Compound; Symmetry; Functional; Result; experimental value
HfNbTiN3; Imm2; PBEsol; "crystal density 9.574 g/cm^3; mean NN distance 2.156 angstrom; lattice parameter a 3.086 angstrom; length of lattice vector b 4.358 angstrom; unit cell dimension c 9.320 angstrom; average of the 6 shortest interatomic distances from the Nb site 2.212 angstrom"; -
ThZn4C4; I4/m, No. 87; r2SCAN; "crystal density 7.734 g/cm^3; mean NN distance 2.117 angstrom; lattice parameter a 8.286 angstrom; unit cell dimension c 3.387 angstrom; average of the 4 shortest interatomic distances from the Zn site 2.095 angstrom"; -
Cd3Be3SSe5; P3m1, No. 156; PBE; "crystal density 4.846 g/cm^3; mean NN distance 2.345 angstrom; lattice parameter a 3.949 angstrom; unit cell dimension c 20.07 angstrom; average of the 4 shortest interatomic distances from the Be site 2.330 angstrom"; -
zinc-blende ZnS; F-43m; PBE; "crystal density 4.012 g/cm^3; mean NN distance 2.357 angstrom; lattice parameter a 5.444 angstrom; shortest Zn–X distance (X any atom) 2.357 angstrom"; density 4.09 g/cm³ (β, 300 K), a = 5.345 Å (diffraction)